| crystal | space group | system | theory | calculated Eg [eV] | experiment |
|---|---|---|---|---|---|
| triclinic Ba3As2P4N8O6 | P-1 | +1.2% uniaxial strain along [001] | r2SCANh | 5.18 | - |
| wolframite-type GaTaO4 | P2/c | -2.4% biaxial strain in the (001) plane | GLLB-SC | 6.01 | unstrained GaTaO4 (P2/c): band gap 4.61 eV (powder, diffuse reflectance) |
| rock-salt MgSe | - | -4.5% uniaxial strain along [111] | DD-r2SCANH | 3.02 | unstrained MgSe (zincblende, F-43m): band gap 4.0 eV |
| monoclinic La3P2 | C2/m | - | HSE12 | 0.00 | - |